ordered Sn0.125Si0.875C [Cm, #8], pressurized to 3 GPa by DFT (r2SCAN) → mean atomic volume 10.8 Å³/atom
cubic caesium lead fluoride [Pm-3m, #221] by DFT-PBEsol → mean atomic volume 22.2 Å³/atom [experiment: volume 21.77 Å³/atom (diffraction)]
ordered Ge0.25Si0.75O2 [Immm, #71], uniaxially strained by -4.5% along [010] by rigid-ion Morse (force field) → mean atomic volume 8.4 Å³/atom
IrRuNi2Si4 [Pm, #6] by DFT-PBE → mean atomic volume 13.2 Å³/atom
YSc4AlN6 [P4mm, #99] by DFT-PBEsol → mean atomic volume 11.4 Å³/atom
ordered Hf0.5Ti0.5Si [P21/m, #11], uniaxially strained by -1.6% along [001] by MACE-MPA-0 (machine-learned potential) → mean atomic volume 15.9 Å³/atom
ordered PbS0.6Te0.4 [I4/mmm, #139] by DFT (LDA) → mean atomic volume 28.2 Å³/atom
K2TaNbO6 [Pm], -3% biaxial strain in the (001) plane by DFT-PBEsol → mean atomic volume 12.5 Å³/atom
zinc monoxide [P4/mmm, #123], biaxial ε∥ = -3%, (001) plane by rev-vdW-DF2 (remark: doubtful) → mean atomic volume 13.5 Å³/atom [experiment: unstrained ZnO (P63mc): volume 11.90 Å³/atom (293 K, diffraction)]
TaW3Ag [Cm, #8], uniaxially strained by -1% along [001] by DFT-PBEsol → mean atomic volume 16.1 Å³/atom
PtNi3Si4 [R3, #146], biaxial ε∥ = -1.5%, (0001) plane by PET-OMAD-S (machine-learned potential) → mean atomic volume 11.9 Å³/atom
Heusler MnNi2Sn [Fm-3m, #225] by DFT-PBEsol → mean atomic volume 13.2 Å³/atom [experiment: volume 13.91 Å³/atom (diffraction)]